HSE run on V₂TiBaO₈ [C2/m, monoclinic], (110) face, 4.7 Å thick film finished: ionization potential = 8.69 eV
HSE06+D3 run on stibnite Sb2S3 [Pnma], Se substituting for S (2-fold site), 1 in 24 finished: theoretical max. energy gap near EF = 1.810 eV, theoretical E_gap (HOMO-LUMO) = 1.810 eV [observed: undoped Sb2S3 (antimonite, Pnma): band gap 1.7 eV]
SevenNet-l3i5 (machine-learned potential) run on Mg15Mn [P-6m2], neutral Mg vacancy (site 5 of 5), 48-atom cell, Mg-rich finished: defect formation enthalpy ΔHf = 0.75 eV
HSE run on Pb₆STe₅ [C2/m, monoclinic] finished: enthalpy of formation = -0.47 eV atom⁻¹
SG4 run on beta-SrHN (remark: doubtful: it includes the strain energy of another functional's geometry) finished: enthalpy of formation = -0.68 eV atom⁻¹
r2SCAN+SOC run on Ga₁₂FeMn [Amm2, orthorhombic] finished: electronic density of states near the Fermi level (within about 0.4 eV) = 0.333 states/eV per atom
GW (G₀W₀@r2SCAN) run on MgIn2Se4 [I-4], Te substituting for Se, 1 in 20 finished: theoretical max. energy gap near EF = 2.377 eV, theoretical E_gap (HOMO-LUMO) = 2.377 eV
r²SCAN run on Sc₂GeS [R3̄m, rhombohedral] finished: cell parameter a = 3.784 Å, c = 18.86 Å
r2SCAN+rVV10 run on Zr₂HfCa₃N₆ [C2/m, monoclinic], (100) face, 7.0 Å thick film finished: surface energy = 1.29 J/m2
PET-OMAD-S (machine-learned potential) run on CaB2C2 [I4/mcm], (100) surface, 8.0 Å film finished: surface energy = 2.75 J/m2
GGA-PBEsol run on ZrSc₂N₃ [Immm, orthorhombic], (001) face, 9.5 Å thick film finished: electronic density of states near the Fermi level (within about 0.2 eV) = 0.273 states/eV per atom
r2SCAN+D3(BJ) run on 1T-PtS2 [P-3m1] finished: mean atomic volume = 18.5 Å³ per atom [observed: volume 18.26 Å³/atom (diffraction)]
GGA-PBEsol run on Pt₂Ir₇La₃ [C2/m, monoclinic], hafnium at the lanthanum position (HfLa) (16-fold site), on 1 of 9 sublattice sites finished: substitutional energy = 0.10 eV
r²SCAN run on Pd₃IrSc₄ [P4/mmm, tetragonal], neutral palladium-on-scandium antisite defect (PdSc) (next to 8 Pd and 6 Sc), 32-atom simulation cell finished: electronic density of states near the Fermi level (within about 0.4 eV) = 0.569 states/eV per atom
GGA-PBEsol run on CuPdSr₂As₂ [P6̄m2, hexagonal], calcium at the strontium position (CaSr), on 1 of 8 sublattice sites finished: substitutional energy = 0.09 eV
MACE-MPA-0 (machine-learned potential) run on TiZr₂HfN₄ [P6̄m2, hexagonal] (remark: without LO-TO splitting) finished: top zone-centre optical mode = 598 1/cm
HSE run on Al₃Ga₃As₂Sb₄ [Pm, monoclinic] finished: theoretical max. energy gap near EF = 0.935 eV, theoretical E_gap (HOMO-LUMO) = 0.935 eV
PET-OMAD-S (machine-learned potential) run on WNb₂SiGe₅ [C2, monoclinic] finished: speed of sound (shear waves, polycrystal) = 3.447 km/s, ΘD (elastic) = 458.1 K
LDA run on W₃NbS₆Se₂ [P6̄m2, hexagonal], neutral interstitial tungsten (Wᵢ), 36-atom simulation cell finished: electronic density of states near the Fermi level (within about 0.4 eV) = 0.218 states/eV per atom
PET-OMAD-S (machine-learned potential) run on In₆Ag₆Ba [C2/m, monoclinic], neutral barium-on-indium antisite defect (BaIn) (site 3 of 3), 26 atoms per supercell, pure elements as reference finished: defect formation enthalpy ΔHf = 0.87 eV
HSE run on ScAl5N6 [P31m] finished: theoretical direct band gap = 5.246 eV, direction-averaged hole mass mh (harmonic mean) = 1.072 m_0
r2SCAN+rVV10 run on SnWS₂Se₂ [Cm, monoclinic], two-dimensional crystal, thickness of 2 layers finished: electronic density of states near the Fermi level (within about 0.2 eV) = 0.301 states/eV per atom
PET-OMAD-S (machine-learned potential) run on SiGe [Pnnm], Sb substituting for Ge, 1 in 16 finished: substitutional energy = 0.79 eV
PBEsol+U run on CoNdAsO [P4/nmm, tetragonal] finished: magnetization M = 0.88 μB per atom
GGA-PBEsol run on Cu₄Ni₃Hf₂ [C2/m, monoclinic], (001) face, 18.1 Å thick film finished: electronic density of states near the Fermi level (within about 0.2 eV) = 0.519 states/eV per atom
HSE run on Pd₄TaMg₃ [P4/mmm, tetragonal], (110) face, 6.2 Å thick film finished: WF = 4.07 eV
HSE run on full-Heusler AlFeCo₂, silver at the iron position (AgFe), on 1 of 8 sublattice sites finished: substitutional energy = 2.53 eV
GGA-PBEsol run on InAl5SbAs5 [Pmm2] finished: direction-averaged hole mass mh (harmonic mean) = 0.360 m_0
r²SCAN run on GaIn₄As₄Sb [I4̄m2, tetragonal], (100) face, 4.3 Å thick film finished: ionization potential = 4.94 eV
HSE run on Pb₄NaKRb₂Sb₄ [Cm, monoclinic] finished: mean atomic volume = 38.5 Å³ per atom
r²SCAN run on Sn₈Si₇C [P1, triclinic] finished: electronic density of states near the Fermi level (within about 0.4 eV) = 0.119 states/eV per atom
rVV10 run on CrLiBr₄ [P2/m, monoclinic], two-dimensional crystal, 1-layer-thick film finished: ionization potential = 6.30 eV